DFT results

ordered Ba0.5Sr0.5HfO3 (P4/mmm), P = 2.5 GPa / PET-OMat-S (machine-learned potential) / mean atomic volume 14 Å^3/atom
HfCrCN (P3m1) / DFT (PBEsol) / mean atomic volume 10 Å^3/atom
sodium palladium carbide (Na<sub>2</sub>PdC<sub>2</sub>) (P-3m1), +2.4% biaxial strain in the (0001) plane, other dimensions held / DFT (PBEsol) / softest optical mode frequency at q = 0 (negative if unstable) 81.26 cm⁻¹
PbSiS2F2 (Pmn2_1) / rev-vdW-DF2 / harmonic average of the effective mass of holes over crystal directions 1.387 m_0
Ni-Ag-Cu compound NiAgCu<sub>2</sub> (I-4m2) / DFT (PBEsol) / N(E) within ~0.2 eV of E<sub>F</sub> 0.473 states/eV per atom / mean carrier speed at the Fermi energy 5.808 10⁵ m/s
rhombohedral SbI3 (R-3) / r²SCAN+D3(BJ) (remark: doubtful) / c-axis lattice parameter 20.82 angstrom / mean Sb-site bond distance (CN = 6) 3.033 angstrom [experiment: a = 7.505, c = 20.966 Å (rhombohedral, 300 K, hexagonal setting, synchrotron powder XRD)]
antifluorite dimagnesium silicide / DFT-LDA / polycrystalline shear modulus in the Voigt-Reuss-Hill approximation 48.60 GPa / Young's modulus E in the Hill approximation 114.7 GPa / C11 125.5 GPa / C12 26.85 GPa / C44 48.11 GPa [experiment: shear modulus 47.6 GPa (Voigt average from measured stiffnesses), Young's modulus 120 GPa (antifluorite), C11 121 GPa (300 K), C12 22 GPa (300 K), C44 46.4 GPa (300 K)]
TiNbCSi (R3m) / DFT-LDA / E<sub>f</sub> -0.7 eV per atom
lithium iron niobium oxide (LiFeNbO<sub>4</sub>) (Imma) / DFT (PBE) / E<sub>f</sub> -2.1 eV per atom
niobium tungsten sulfide (NbWS<sub>4</sub>) (P-6m2), +4.5% biaxial strain in the (0001) plane, other dimensions held / PBE+D3(BJ) (remark: without LO-TO splitting) / highest Γ-point phonon frequency 404 cm⁻¹
zinc indium aluminum oxide (Zn<sub>2</sub>InAl<sub>3</sub>O<sub>8</sub>) (R-3m), at 12 GPa / DFT (PBEsol) / average electron effective mass 0.32 m_0
Sn<sub>3</sub>SiO<sub>8</sub> (R-3), +0.5% biaxial strain in the (0001) plane / DFT (PBEsol) (remark: doubtful) / harmonic average of the effective mass of holes over crystal directions 2.698 m_0
tin cadmium oxide (SnCdO<sub>2</sub>) (I4mm) / HSE06@PBE / calculated energy gap 1.2 eV
Ni-Zn-Sn compound NiZnSn<sub>8</sub> (C222) / DFT-LDA / N(E) within ~0.2 eV of E<sub>F</sub> 0.493 states/eV per atom
2H delafossite copper indium oxide / hybrid DFT (HSE06) / calculated energy gap 1.5 eV
tin(IV) oxide (R32) / PBE0@PBE / calculated energy gap 4.5 eV [experiment: SnO2 (tetragonal): band gap 3.6 eV (bulk value)]
SnGeO<sub>4</sub> (P-3m1), +1% biaxial strain in the (0001) plane / rVV10 (remark: doubtful) / calculated energy gap 1.0 eV
Mn<sub>2</sub>STe (R-3m) / DFT (PBE) / mean carrier speed at the Fermi energy 2.376 10⁵ m/s / maximum local spin moment 3.611 Bohr magnetons
Mo-Co-Cu compound Mo<sub>2</sub>CoCu (Pmm2), at 8 GPa / DFT (PBE) / density of states at the Fermi energy 0.872 states/eV per atom / mean carrier speed at the Fermi energy 3.175 10⁵ m/s
delta-tungsten mononitride / DFT (PBEsol) / length of lattice vector a 2.844 angstrom / c-axis lattice parameter 2.873 angstrom / volumetric mass density 16.33 g cm⁻³ / mean nearest-neighbour distance 2.182 angstrom [experiment: a = 2.893, c = 2.826 Å (hexagonal, WC type (Bh), possibly oxygen-containing), density 15940 kg/m³ (hexagonal)]
Mn2SSe (P4mm), +1.5% biaxial strain in the (001) plane / rVV10 / mean atomic volume 21 Å^3/atom
CuInS2 (P3m1) / DFT-LDA / E<sub>f</sub> -0.5 eV per atom [experiment: CuInS2 (I-42d): formation enthalpy -222 kJ/mol, or -0.574 eV per atom (give or take 0.034, from 902 to 1,110 K, by Knudsen-cell mass spectrometry)]
CsCl-type caesium iodide, at 8 GPa / DFT (PBEsol) / calculated minimum direct band gap 3.464 eV [experiment: CsI (B2 (CsCl type), Pm-3m): band gap 6.4 eV (at zero pressure)]
barium strontium titanium oxide (Ba<sub>2</sub>SrTi<sub>3</sub>O<sub>9</sub>) (Cmmm), at 10 GPa / DFT (r2SCAN) (remark: doubtful) / harmonic average of the effective mass of holes over crystal directions 1.142 m_0